DFT results

r2SCAN+rVV10 run on rhombohedral CdIn₄P₄S (R3m) finished: highest hole effective mass in any crystal direction = 20.13 m0, energy separation between the highest and second-highest valence bands at the VBM k-point = 0.00 eV, smallest energy separation to the next band among states near the valence band maximum = 0.00 eV, depth of the highest opposite-spin valence state below the valence band maximum = 0.00 eV
DD-RSH-CAM with spin-orbit coupling run on RbSbTeO6 (Imma) finished: calculated VBM–CBM gap = 4.81 eV
LDA run on ScGe2 (Cmcm), (041) surface finished: work function Φ = 4.66 eV
r2SCAN+rVV10 run on CoTe (P63/mmc) finished: charge-current spin polarization P_j (majority spin positive) = 0.00 %, rms electron velocity at the Fermi level = 3.22 10⁵ m/s, minimum directional plasma frequency = 1.99 eV, product of bulk resistivity and electron mean free path = 38.9 10⁻¹⁶ Ω m², ρλ along the best axis = 31.7 10⁻¹⁶ Ω m², ρλ along the worst axis = 43.7 10⁻¹⁶ Ω m²
first-order quasi-harmonic phonons in HSE06 (with r2SCAN's k-mesh correction) run on chalcopyrite silver aluminum selenide (I4̄2d) finished: HSE06 equilibrium volume at 300 K with phonon contributions = 25.01 Å3/atom, fraction of the positive expansion contribution compensated by NTE modes (mode Grüneisen parameter γ_i < 0) at 300 K, calculated with HSE06 = 18 %, HSE06 a-axis CTE at 300 K = 14.5 ppm/°C, axial TEC (1/b)(db/dT) at 300 K from HSE06 = 14.5 ppm/°C, HSE06 α_c at 300 K = -6.1 ppm/°C, HSE06 minimum directional coefficient of thermal expansion α_min at 300 K = -6.1 ppm/°C [expt.: volume 23.83 Å³/atom (diffraction)]
AMSET, without screening, in r2SCAN with spin-orbit coupling run on tetragonal ZnIn₂SnP₄ (I4̄), temperature: 600, carriers: electrons, doping: 19 finished: μ_n at 600 K from AMSET = 605 cm² V⁻¹ s⁻¹, thermoelectric power from AMSET for 10¹⁹ electrons/cm³ at 600 K = -161 μV/K, peak n-type thermoelectric power factor S²σ at 600 K from AMSET = 14.4 μW/(cm K²)
Boltzmann equation in r2SCAN+U run on triclinic Ba₂Cu₇(AsO₄)₆ (P1̄) finished: wave-like tunneling fraction of the lattice thermal conductivity at 300 K from the Boltzmann transport equation with r2SCAN+U = 23.19 %, average phonon linewidth-to-frequency ratio at 300 K from the Boltzmann transport equation with r2SCAN+U = 2.68 %
r²SCAN run on orthorhombic YZr₂Sn (Cmcm), (010) face finished: work function Φ = 2.90 eV
r²SCAN run on Sc5N4 (R-3m) finished: magnetic moment = 0.00 μB/atom
TASK run on monoclinic ordered Mg₀.₆Hg₀.₄Se (C2) finished: calculated offset of the lowest direct gap above the band gap from the TASK meta-GGA = 0.00 eV
HSE06 with spin-orbit coupling where it matters, at 300 K run on CuPt-ordered Ga₀.₅Al₀.₅As finished: HSE06 electron DOS mass = 0.11 m0
r²SCAN run on triclinic AuSe₄S₂Br₂ (P1̄) finished: energy of the first peak relative to the first inflection point = 0.6 eV